Crystal; Symmetry; Functional; Remark; V/N [Å3/atom]; observed
InAlO3; R3m, #160; DFT (r2SCAN); -; 11; -
β-Si3N4; -; DFT-PBE; -; 11; volume 10.39 Å³/atom (200 K, diffraction)
Mn3Al; Fm-3m, #225; SevenNet-l3i5 (machine-learned potential); not the ground state; 12; -
Mg3ZnF8; Immm; DFT-PBEsol; -; 11; -
Li2AgCl3; Immm, #71; PET-OMat-S (machine-learned potential); -; 19; -
SnSiS2Se2; P1; DFT-PBEsol; -; 26; -
Ga3AlN2As2; Cmm2, #35; DFT (LDA); -; 16; -
NaAgSc2Se4; P4/mmm; PET-MAD-S 1.6 (machine-learned potential); -; 22; -
HgZrS3; R-3c, #167; DFT-PBE; -; 23; -
Ga2TeSe; R3m, #160; PBE+D3(BJ); -; 27; -
Mo2WO9; P-3m1, #164; MACE-MPA-0 (machine-learned potential); -; 14; -
Cd2TiSnO6; R3; MACE-MPA-0+D3(BJ) (machine-learned potential); -; 13; -
B1 YBi; -; PET-OMat-S (machine-learned potential); -; 32; -
Laves phase KBi2; -; DFT (r2SCAN); doubtful: the k-mesh, or the interpolation on it, may be too coarse; 36; -
L11 NiCu; -; SevenNet-0 (machine-learned potential); -; 11; -
WSTe; R3m, #160; PET-MAD-S 1.6+D3(BJ) (machine-learned potential); -; 21; -